* awaruite (FeNi₃), +1.5% axial strain in the [001] direction: optB88-vdW net spin moment 1.2 μ_B/atom [measured: unstrained Fe0.25Ni0.75 (Pm-3m): saturation moment per atom 1.22 μB (single crystal, 300 K, atomically ordered, volume magnetization)]
* Co1 Cu1 (P6̄m2), (101̄0) in-plane biaxial strain of +2.25%: DFT (PBEsol) net spin moment 0.8 μ_B/atom
* CsMnZrF7 (Cmcm): PBE+U net spin moment 0.5 μ_B/atom
* LiVC2O6 (R32): PBE+D2 net spin moment 0.2 μ_B/atom
* D022 VPt₃: SCAN net spin moment 0.3 μ_B/atom [measured: saturation moment per atom 0.025 μB (4.2 K, high-field magnetization to 150 kOe)]
* Sn1 Ti1 (P3̄m1): DFT (PBE) net spin moment 0.6 μ_B/atom
* Co1 Ti1 (P3̄m1), using the CoAl cell parameters: DFT (PBEsol) net spin moment 0.7 μ_B/atom
* Nb1 O6 Ru1 Sr2 (P4/mmm): DFT (PBE) net spin moment 0.0 μ_B/atom
* Cu1 O6 Sr2 W1 (Fm3̄m): MS2 net spin moment 0.1 μ_B/atom
* Co1 F6 Ti1 (Fm3̄m), using the CoZrF₆ cell parameters: DFT (PBEsol) net spin moment 0.4 μ_B/atom
* MoV3O8 (C2/m): TPSS net spin moment 0.4 μ_B/atom
* B2 MnNi (Pm-3m), -1.2% biaxial strain in the (110) plane: DFT (PBE) (remark: not the ground state) net spin moment 0.0 μ_B/atom
* BaTi3O6 (P4/mmm): DFT (PBE) net spin moment 0.2 μ_B/atom
* Fe7 Mn1 (P2/m): WC net spin moment 2.0 μ_B/atom
* Re3Co3Pt2 (Amm2): DFT (PBEsol) net spin moment 0.6 μ_B/atom
* Mn2ZrO4 (P4322): r2SCAN meta-GGA net spin moment 0.0 μ_B/atom
* K4 O7 V2 (C2/m): PBE+U net spin moment 0.0 μ_B/atom
* Br5 Co1 Cs3 (I4/mcm), (001) in-plane biaxial strain of -2%: DFT (PBE) net spin moment 0.3 μ_B/atom
* TiHf2NbO8 (P2): RPBE net spin moment 0.1 μ_B/atom
* WCo2Cu (P3m1): DFT (PBEsol) net spin moment 0.6 μ_B/atom
* Cr1 La1 O6 Te1 (P3̄1c): r2SCAN meta-GGA net spin moment 0.3 μ_B/atom
* Heusler Co₂MnGa (Fm3̄m): DFT (PBEsol) net spin moment 1.0 μ_B/atom [measured: saturation moment per atom 1.012 μB (L21 full Heusler (Cu2MnAl type), magnetometry)]
* Ag1 Cr1 S4 Sn1 (P2/m): DFT (PBE) net spin moment 0.4 μ_B/atom
* spinel CdCr₂Se₄ (Fd3̄m), +2% axial strain in the [111] direction: r2SCAN meta-GGA net spin moment 0.9 μ_B/atom [measured: CdCr2Se4 (Fd-3m): net moment 0.857 μB/atom (at a low temperature, by SQUID magnetometry, on a polycrystal)]
* Co1 Rh1 (P6̄m2): rVV10 net spin moment 1.2 μ_B/atom
* F11 K1 Mn1 Zr2 (P1̄): PBE+U net spin moment 0.3 μ_B/atom
* RuCo4Ni2 (Cm), -1.6% biaxial strain in the (010) plane: DFT-LDA net spin moment 0.8 μ_B/atom
* Fe9 Pd2 Pt1 (P4/mmm), (001) in-plane biaxial strain of -0.5%: DFT (PBEsol) net spin moment 2.1 μ_B/atom
* Fe3 Mn1 Ni3 Pd1 (P4mm): optB88-vdW net spin moment 1.8 μ_B/atom
* VNbS4, sheet, +1% biaxial strain in its plane: optB86b-vdW net spin moment 0.2 μ_B/atom
* In3V5O14 (P31m): PBE+U net spin moment 0.0 μ_B/atom
* Ir3VO6 (R3): DFT-LDA net spin moment 0.2 μ_B/atom